With DFT-HSE06, we obtain for C15 Bi2Cs an enthalpy of formation of -0.3 eV atom⁻¹.
With G0W0 from HSE06, we obtain for tetragonal cesium mercury sulfide Cs2Hg6S7 (P4_2nm, no. 102) (geometry optimized at the r²SCAN+rVV10 level) a calculated minimum direct band gap of 1.95 eV. In experiments on it, the band gap is 1.63 eV (single crystal, direct, undoped).
Calculations on chalcopyrite copper gallium diselenide with PBE+D3 yield an enthalpy of formation of -0.4 eV atom⁻¹. Experimentally, it has a formation enthalpy of -316.6 kJ/mol, or -0.8203 eV/atom.
Calculations on α-dysprosium(III) sulfide with DFT-PBEsol yield a volume per atom of 21 Å³ per atom. In experiments on Dy2S3 (Pnma), the volume is 21.40 Å³/atom (diffraction).
Calculations on corundum-type titanium(III) oxide (R-3c, no. 167) with DFT-PBE yield an enthalpy of formation of -2.9 eV atom⁻¹. Experiment gives Ti2O3 (R-3c) a formation enthalpy of -1520.9 kJ/mol (β, 298 K).
Calculations on β-triniobium octabromide with RPBE (remark: it relaxed far from the starting structure; without LO-TO splitting) yield a highest optical phonon frequency at Γ of 287 cm-1. As measured, it has a highest zone-centre phonon of 310 cm⁻¹ (300 K, polarized Raman scattering).
Calculations on orthorhombic cesium tetrachloromercurate (Pnma, no. 62) with BLYP yield a calculated minimum direct band gap of 2.85 eV.
Calculations on LiClO4 (Pnma) with BLYP yield a calculated E_g of 5.5 eV.
With DFT-HSE06, we obtain for C14 Mn2Hf (P6_3/mmc, no. 194) a volume per atom of 18 Å³ per atom. Measurements on Mn2Hf (P63/mmc) find a volume of 14.79 Å³/atom (diffraction).
With OFR2, we obtain for orthorhombic copper cadmium germanium sulfide an enthalpy of formation of -0.5 eV atom⁻¹.
Calculations on Rb3Sb2Br9 (P-3m1) (on the r2SCAN+rVV10 structure) with QSGW yield a calculated E_g of 3.7 eV. Experiment gives it an optical gap of 2.48 eV (at an unstated temperature).
With DFT (LDA), we obtain for rhodochrosite (manganese carbonate) (R-3c, no. 167) a polycrystalline shear modulus G of 51.2 GPa, an E_iso of 134 GPa, a polycrystalline Poisson's ratio ν of 0.312, an elastic constant C11 of 234 GPa, an elastic constant C12 of 97.4 GPa and an elastic constant C13 of 81.2 GPa. When it is measured, the C11 is 224 GPa (Brillouin scattering), the C12 is 93 GPa (Brillouin scattering) and the C13 is 76 GPa (Brillouin scattering).
Calculations on PbO-type iron telluride with HSE06+D3 (remark: D3 may have made this false) yield a spin magnetic moment μ_S on the iron atom of 3.30 μB. Experimentally, FeTe (P4/nmm) has an ordered moment of 2 μB (for Fe).
Calculations on Be3Al2Si6O18 beryl with r2SCAN+D3 (remark: of the electrons alone, at long wavelengths) yield a n of 1.56 and a birefringence magnitude of 0.00166. When Be3Al2Si6O18 (P6/mcc) is measured, the refractive index is 1.582 (beryl, single crystal, at 589 nm, mean of the principal indices) and the size of the birefringence is 0.006 (beryl, at 589 nm, uniaxial negative).
Calculations on NbN (Fm-3m) with vdW-DF-cx yield an enthalpy of formation of -1.2 eV atom⁻¹. Experiment gives NbN (phase not stated) a formation enthalpy of -236.4 kJ/mol, or -1.225 eV/atom (298.15 K).
Calculations on Mn5Si3-type Y5Si3 with DFT (LDA) yield a volume per atom of 23 Å³ per atom.